Computed values

TiAl2 (Cmmm), +6.75% shear strain between [100] and [001] by HSE06 (remark: without LO-TO splitting) → maximum zone-center phonon frequency (no LO-TO splitting) 394 cm^-1
rhombohedral Al$_3$La (R$\bar{3}$m) by PET-OMat-S (machine-learned potential) → mean atomic volume 21.3 Å³/atom
orthorhombic CoITe (Pmmn), under 1 GPa by vdW-DF2 → mean atomic volume 28.9 Å³/atom
WZ AlAs, [0001] axis strained uniaxially by -2.4% by PBEsol → mean atomic volume 22.6 Å³/atom [lab value: unstrained AlAs (F-43m): volume = 22.67 Å³/atom (diffraction)]
orthorhombic AtCl$_2$Li$_3$ (Imm2), +2.4% biaxial strain in (001), no Poisson relaxation by r²SCAN → lowest zone-center optical phonon frequency (negative if imaginary) 61.19 cm^-1, ⟨ε$_∞$⟩ 2.838, n$_∞$ (orientational average) 1.685
tetragonal AgScSe$_4$Si (I$\bar{4}$) by WC → hole effective mass m$_h$* harmonically averaged over directions 2.070 m_0
Hg3SSeTe (Cm) by mBEEF → mean atomic volume 30.1 Å³/atom
orthorhombic CaGa$_2$Se$_2$Te$_2$ (Cccm) by TASK → CBM effective mass 0.35 m_0
hcp Ir (P63/mmc) by TM → N(E) within ~0.2 eV of E$_F$ 1.167 states/eV per atom, energy relative to the face-centred cubic (fcc) structure 89.67 meV per atom
MgCdO2 (R-3m) by MVS → theoretical bandgap energy 2.30 eV
Na3IF2 (P-3m1) by SOGGA11 → Debye temperature from elastic constants 243.8 K
orthorhombic Al$_2$As$_2$Ga$_3$P$_3$ (Imm2), fixed In$_3$Al$_2$P$_3$As$_2$ cell by PBEsol (remark: without LO-TO splitting) → maximum zone-center phonon frequency (no LO-TO splitting) 383 cm^-1
monoclinic C$_4$La$_4$O$_3$S (Cm) by r²SCAN → enthalpy of formation -1.88 eV atom⁻¹
YTeCl (P4/nmm) by vdW-DF2 → compression modulus 57 GPa
monoclinic Br$_2$O$_2$Sr$_2$Zn (C2/m), +1% biaxial strain in (100), no Poisson relaxation by B3LYP+SOC → theoretical min. direct gap 5.384 eV
L12 Ni$_3$Pt (Pm$\bar{3}$m), +0.5% isotropic strain within the (001) plane by r²SCAN → net magnetization 0.72 μ_B/atom [lab value: unstrained Ni3Pt (Cu3Au type (L1_2), ordered, Pm-3m): saturation moment per atom = 0.38 μB (annealed, ordered; extrapolated to 0 K)]